{"compound": "ScNa₂Cl₅", "space_group": "#123", "method": "DFT-LDA", "calculated smallest direct gap [eV]": 3.098}
{"compound": "Cu₂TeCl₆", "space_group": "#148", "method": "DFT-LDA", "mean electron mass [electron masses]": 0.68}
{"compound": "CoTeI", "space_group": "#59", "system": "uniaxial strain ∥ [100]: +1.6%", "method": "DFT-LDA", "lowest optical phonon at the zone centre (negative if imaginary) [cm⁻¹]": 56.00}
{"compound": "LaBaNaBr₆", "space_group": "#143", "method": "HSE", "remark": "without LO-TO splitting", "top optical phonon [cm⁻¹]": 140}
{"compound": "SnGeSi₂O₈", "space_group": "#10", "method": "AM05", "calculated band gap [eV]": 2.3}
{"compound": "Pb4SSe2Te", "space_group": "P4/mmm", "system": "-1% biaxial strain in the (001) plane", "method": "WC", "calculated band gap [eV]": 0.0}
{"compound": "Bi₃Ca₄Au₄Sb", "space_group": "#215", "method": "PET-MAD-S 1.6 (machine-learned potential)", "volume [Å³ per atom]": 27}
{"compound": "Sn₂YZn", "space_group": "#139", "method": "r²SCAN", "volume [Å³ per atom]": 23}
{"compound": "CdAgCa₂", "space_group": "#123", "method": "GGA-PBEsol", "density of states within about 0.2 eV of the Fermi level [states/eV per atom]": 0.782, "shear modulus (Hill average) [GPa]": 18.47, "Young's modulus (Hill average) [GPa]": 47.85, "elastic constant C11 [GPa]": 66.42, "elastic constant C12 [GPa]": 18.07, "elastic constant C13 [GPa]": 32.17}
{"compound": "MoSi", "space_group": "#198", "method": "MACE-MPA-0 (machine-learned potential)", "lowest optical phonon at the zone centre (negative if imaginary) [cm⁻¹]": 107.3}
{"compound": "Cu₂LiAu", "space_group": "#123", "method": "GGA-PBEsol", "bulk modulus [GPa]": 119}
{"compound": "Cu2InGaW4O16", "space_group": "C2", "method": "GGA-PBEsol", "volume [Å³ per atom]": 11}
{"compound": "Zr₂As", "space_group": "#139", "system": "uniaxial strain ∥ [001]: +2%", "method": "GGA-PBEsol", "volume [Å³ per atom]": 19}
{"compound": "AlGaCuTi", "space_group": "#47", "method": "r²SCAN", "density of states within about 0.2 eV of the Fermi level [states/eV per atom]": 0.412, "mean Fermi velocity [10⁵ m/s]": 4.959}
{"compound": "Mg2ZrS2O2", "space_group": "Cm", "method": "HSE", "calculated band gap [eV]": 3.4}
{"compound": "SiO2", "space_group": "C2", "method": "Tersoff (force field)", "volume [Å³ per atom]": 19, "experiment": "SiO2 (P3221): volume = 12.56 Å³/atom (diffraction)"}
{"compound": "PbSnZn₂Mg₂O₈", "space_group": "#12", "method": "r²SCAN", "density [g/cm³]": 6.358, "mean distance to the nearest neighbour [Å]": 2.028, "lattice constant a [Å]": 10.69, "lattice constant b [Å]": 6.060, "lattice constant c [Å]": 6.330, "β of the conventional cell [°]": 126.2}
{"compound": "Pt₂LaSrP₂", "space_group": "#164", "method": "rSCAN", "energy of formation [eV per atom]": -1.4}
{"compound": "Rb2CdI3Cl", "space_group": "Immm", "system": "on the lattice of Rb2MgI3Cl", "method": "r²SCAN", "remark": "without LO-TO splitting", "top optical phonon [cm⁻¹]": 315}
{"compound": "Mg₃BN₃", "space_group": "#123", "method": "TASK", "calculated band gap [eV]": 1.4}
{"compound": "ZrTe", "space_group": "P63mc", "method": "GGA-PBEsol", "energy relative to the P-6m2 structure [meV/atom]": 608.9}
{"compound": "BiN₂F₅", "space_group": "#71", "system": "+2.4% [010]/[100] shear strain", "method": "r2SCAN+D3(BJ)", "calculated band gap [eV]": 3.1}
{"compound": "AlInCu₂Se₄", "space_group": "#121", "method": "SCAN", "energy of formation [eV per atom]": -0.6}
{"compound": "InZr₂N", "space_group": "#160", "method": "r²SCAN", "energy of formation [eV per atom]": -1.2}